Benchmark for zinc-blende CuI

C44: calculated: DFT-PBEsol 24 GPa; vdW-DF2 16.3 GPa; LAK 18.4 GPa; DFT (LDA) 26.62 GPa; SCAN 24.1 GPa; rev-vdW-DF2 20.6 GPa; RPBE 19.9 GPa; r²SCAN0 21.1 GPa; PET-OMAD-S (machine-learned potential) 22.56 GPa; DFT-r2SCAN 23.9 GPa; DFT-PBE 20.66 GPa; PBE0 20.9 GPa; DFT-HSE06 20.6 GPa; PBE+D3 18.94 GPa | measured: 18.2 GPa (sphalerite)
Longitudinal speed of sound: calculated: revPBE+D3 3.31 km/s; OFR2 3.39 km/s; vdW-DF-cx 3.33 km/s; r²SCAN+D4 3.38 km/s; DFT-r2SCAN 3.36 km/s; DFT-PBEsol 3.441 km/s; DFT (LDA) 3.599 km/s; r²SCAN+D3 3.39 km/s; MACE-MPA-0 (machine-learned potential) 3.175 km/s; DFT-PBE 3.227 km/s; vdW-DF3-opt2 3.29 km/s; vdW-DF 2.986 km/s; vdW-DF2 3 km/s; PET-OMAD-S (machine-learned potential) 3.397 km/s | measured: 2.797 km/s (zincblende, single crystal, 300 K, Hill average of single-crystal constants, ultrasonic pulse)
Band gap: calculated: DFT (LDA) 1.09 eV; GW (G₀W₀@PBE) 1.81 eV; DFT-PBE 1.08 eV; mBJ 2.34 eV; DFT-PBEsol 1.17 eV; r²SCAN with spin-orbit coupling, on the r²SCAN+rVV10 structure 1.58 eV; r²SCAN, corrected for spin-orbit coupling 1.52 eV; PBEsol0 2.75 eV; GW (G₀W₀@HSE06) 2.71 eV; AM05 1.17 eV; CAM-B3LYP, on the r²SCAN+rVV10 structure 5.46 eV; DFT-HSE06 2.67 eV; DFT-r2SCAN 1.67 eV; LDA (VWN) 1.05 eV | measured: 2.95 eV (sphalerite, 298 K, direct); 3.1 eV (γ, direct); 3.0 eV; 3.12 eV (γ, zincblende, 0 K, direct)
Cohesive energy: calculated: DFT-r2SCAN 2.77 eV/atom; diffusion Monte Carlo, on the r²SCAN+rVV10 structure 2.63 eV/atom; AFQMC 2.856 eV/atom; r²SCAN+rVV10 2.96 eV/atom; AFQMC, on the r²SCAN+rVV10 structure 2.84 eV/atom; the RPA on formation and cohesion (on r²SCAN's orbitals) 2.54 eV/atom; diffusion Monte Carlo on cohesion (with LDA's fixed nodes) 2.52 eV/atom; RPA, on the r²SCAN+rVV10 structure 2.53 eV/atom; AFQMC on cohesion (with the RPA's size correction) 2.85 eV/atom | measured: 2.66 eV per atom (heats of formation); 2.65 eV per atom; 124.6 kcal/mol, or 2.702 eV per atom (298 K)
Electron mass: calculated: rSCAN 0.181 m_e; DFT-PBEsol 0.143 m_e; PBEsol+D3(BJ) 0.146 m_e; revTPSS 0.163 m_e; AM05 0.15 m_e; DFT-PBE 0.152 m_e; revPBE 0.161 m_e; r²SCAN+D3(BJ) 0.183 m_e; PBE+U 0.183 m_e; GFN1-xTB (tight binding) 0.164 m_e; DFT-r2SCAN 0.182 m_e; r²SCAN+D4 0.19 m_e; DFT (LDA) 0.134 m_e; GLLB-SC 0.174 m_e | measured: 0.3 m_e (quoted handbook value); 0.33 m_e (from emission band temperature shift, exciton-electron collision emission)
C12: calculated: DFT-r2SCAN 37.7 GPa; BEEF-vdW 27.5 GPa; DFT (LDA) 49.3 GPa; vdW-DF2 26.1 GPa; DFT-PBEsol 42.93 GPa; PBE0 31.6 GPa; revPBE 27.3 GPa; PET-MAD-S 1.6 (machine-learned potential) 40.48 GPa; rSCAN 37.09 GPa; rev-vdW-DF2 37.3 GPa; PBE+U 27.31 GPa; DFT-HSE06 31 GPa; vdW-DF-cx 40.4 GPa; DFT-PBE 32.86 GPa | measured: 30.7 GPa (sphalerite)